According to EV93, the (010) surface of AuNi3Sn3 (Cm) (8.0 Å film) has an electron work function of 3.9 eV.
At the HSE12 level, the (1 0 0) surface of Ta9Nb2 (C2/m) (slab thickness = 7.7 Å) shows an electron work function of 3.9 eV.
According to HSE06, the (1 0 0) surface of Ca2Au2Al (C2/c) (slab thickness = 9.8 Å) (remark: doubtful) has an electron work function of 2.8 eV.
At the r²SCAN level, the (110) surface of TiTaWAl (F-43m) (4.5 Å film) shows an electron work function of 4.3 eV.
According to OFR2, the (1 1 0) surface of Li8Pb3 (C2/m) (slab thickness = 8.1 Å) has an electron work function of 3.7 eV.
According to HSE12, the (1 0 0) surface of stannite Cu2HgGeS4 (I-42m) (slab thickness = 8.2 Å) (remark: doubtful) has an electron work function of 6.3 eV.
According to PBEsol, the (10-10) surface of La6RhSn2 (P-62m) (slab thickness = 14.7 Å) has an electron work function of 2.7 eV.
According to PBEsol, a (010) surface slab of Hf3Ti2In (~13 Å thick ({110} of the parent tetragonal lattice)) has an electron work function of 4.1 eV.
At the SG4 level, the (1 1 0) surface of Ir3Pt (P4/mmm) (slab thickness = 9.6 Å) shows an electron work function of 5.5 eV.
According to TM, the (0 0 1) surface of V (Fd-3m) (slab thickness = 8.0 Å) has an electron work function of 3.7 eV. Experimentally, V (Im-3m) has a work function of 4.3 eV.
At the HSE06 level, the (11-20) surface of HfZrPd4In2 (P-6m2) (6.7 Å film) shows an electron work function of 4.3 eV.
According to PBEsol, a (010) film of TiV6Mo5 (about 13 Å thick ({110} on the underlying cubic axes), with Mn for the outermost V) has an electron work function of 4.6 eV.
According to LDA, a sheet of MoTlOCl4 (C2) (1 layer) (remark: doubtful) has an electron work function of 6.0 eV.
According to HSE06, the (100) surface of SrMg2Ag4 (I4/mmm) (3.6 Å film) has an electron work function of 4.2 eV.
According to WC, the (0001) surface of BaAu3Bi3 (P63/m) (slab thickness = 4.8 Å) has an electron work function of 2.3 eV.
At the r2SCAN+rVV10 level, the (11-20) surface of WRuNiSi3 (R3m) (7.8 Å film) shows an electron work function of 4.9 eV.